Computed values

We ran PET-OMat-S (machine-learned potential) on Pt2PdNiSi4 (Pm, monoclinic) and found that its mean atomic volume is 14 Å³/atom.
When Li2BiNbO6 (R-3) (-1% biaxial strain in the (0001) plane) is calculated with DFT-PBE, the average electron effective mass is 0.76 m₀.
We ran DFT (LDA) on TaWS2Se2 (P3m1, trigonal) and found that its DOS within ~0.2 eV of EF is 0.434 states/eV per atom.
When YSc2GaN4 (P4/mmm, tetragonal) (biaxially strained by -0.75% in the (001) plane) is calculated with PET-MAD-S 1.6 (machine-learned potential), the mean atomic volume is 12 Å³/atom.
We ran DFT-PBEsol on cubic BaZrO3 (+2.4% [111] uniaxial strain) and found that its average ε∞ is 4.943. When unstrained BaZrO3 (Pm-3m) is measured, the electronic permittivity is 4.
When BP (P63/mmc, hexagonal) is calculated with GFN1-xTB (tight binding), the computed min. direct gap is 0.362 eV. Experiment gives BP (F-43m) a smallest direct gap of 4.25 eV (film, photo- and electroreflectance).
We ran PBE+D3(BJ) on ZnSiN2 (P-6m2, hexagonal) (at 1.5 GPa) and found that its mean atomic volume is 11 Å³/atom.
When B11 TiAg is calculated with DFT-r2SCAN, the lattice constant a is 2.901 Å, the lattice parameter c is 8.161 Å, the crystallographic density Dx is 7.533 g/cm3 and the average distance from each atom to its closest neighbor is 2.847 Å. When it is measured, a = 4.11 Å (tP4).
When Sb2FeGaO6 (R3) (-2% biaxial strain in the (0001) plane) is calculated with DFT-PBEsol, the out-of-plane strain ε⊥ for the (0001) orientation is 0.740 %.
We ran DFT-PBEsol on Cd7S5Se2 (I-4m2, tetragonal) ([001], [110] shear strain component = +3.38%) and found that its average distance from each atom to its closest neighbor is 2.543 Å, its minimum distance from S to its nearest neighbors is 2.529 Å and its longest S–X distance (X = first-shell neighbor) is 2.536 Å.
When Ge5C (P-62m) (-1% biaxial strain in the (0001) plane) is calculated with GFN1-xTB (tight binding), the mean atomic volume is 19 Å³/atom.
When CdZnTe2 (Cm, monoclinic) (biaxially strained by +1.5% in the (001) plane) is calculated with DFT-r2SCAN, the average electron effective mass is 0.10 m₀.
We ran LAK on Ta3NbNi8 (P3m1, trigonal) and found that its DOS within ~0.4 eV of EF is 1.208 states/eV per atom.
We ran PET-OMAD-S (machine-learned potential) on Bi (Im-3m) and found that its polycrystalline shear modulus in the Voigt-Reuss-Hill approximation is 8.19 GPa, its E_VRH is 23.46 GPa, its elastic modulus C11 is 60.11 GPa, its elastic modulus C12 is 57.09 GPa, its elastic modulus C44 is 20.63 GPa and its Poisson's ratio (Voigt–Reuss–Hill average) is 0.433. In the lab, Bi (R-3m) shows a shear modulus of 12 GPa (cast). In the lab, Bi (rhomboedrisch, R-3m) shows a Young's modulus of 33 GPa. In the lab, Bi (rhombohedral) shows a Poisson's ratio of 0.33 (polycrystal, derived from measured elastic moduli).
We ran DFT-PBEsol on B19 MoIr (+2% [010] uniaxial strain) and found that its mean atomic volume is 15 Å³/atom. Measurements on unstrained MoIr (Pmma) find a volume of 14.64 Å³/atom (diffraction).
We ran DFT-PBE on Ba5Ni5Sb (P-6m2, hexagonal) and found that its magnetic moment is 0.0 μ_B/atom.